DFT results

ZnIn (space group #63) | r2SCAN | shear modulus: 21 GPa | Young's modulus: 54 GPa
Mn<sub>6</sub>AlSi (space group #123), (0 0 1) face | r2SCAN | surface energy: 2.06 J/m2
ZnAl<sub>3</sub> (space group #221) | G0W0 from r2SCAN | lifetime of electrons at 2 eV by G0W0: 11.3 fs | inelastic mean free path of electrons at 2 eV by G0W0: 19.0 nm | inelastic mean free path of electrons at 5 eV by G0W0: 4.2 nm | lifetime of holes at 2 eV by G0W0: 9.3 fs | inelastic mean free path of holes at 2 eV by G0W0: 12.6 nm
tetragonal SrBi<sub>2</sub>Ta<sub>2</sub>O<sub>9</sub>, (1 0 5) face, same orientation, cut at a different position | r2SCAN (remark: perhaps lowered by a distortion) | surface energy: 1.23 J/m2
Pb<sub>2</sub>Se<sub>3</sub> (space group #164), (01-12) face | r2SCAN+rVV10 | surface energy: 0.30 J/m2
HoFe2Al (space group Pmma) | r2SCAN, with independent particles | film's extinction coefficient k at 365 nm: 2.86 | film's refractive index n at 365 nm: 2.26
ThGeS (space group #139) | r2SCAN+rVV10 | shear modulus: 65 GPa | Young's modulus: 163 GPa
C40 NbSi<sub>2</sub> (space group #180), (11-20) face | r2SCAN | surface energy: 2.18 J/m2
Ti<sub>2</sub>GeH (space group #140), (1 1 2) face | r2SCAN | surface energy: 1.92 J/m2
Ca<sub>4</sub>SbBr<sub>5</sub> (space group #65), wavelength: 355, thickness: 2000, diameter: 80, bias: 5, gap: HSE06, bands: semilocal | HSE06, with r2SCAN's spin-orbit correction | computed band gap in the photodiode: 2.39 eV
InAlP<sub>2</sub> (space group #115) | HSE06 | computed least direct gap: 2.48 eV | computed band gap with spin-orbit coupling: 2.21 eV | density: 3.69 g/cm³ | energy above competing phases: 16 meV/atom; vs lab value: In0.5Al0.5P (zincblende random alloy, F-43m): smallest direct gap = 2.6 eV (film, low-temperature optical absorption)
MnCo<sub>2</sub>Ga<sub>4</sub> (space group #166) | r2SCAN | energy of formation: -0.23 eV/atom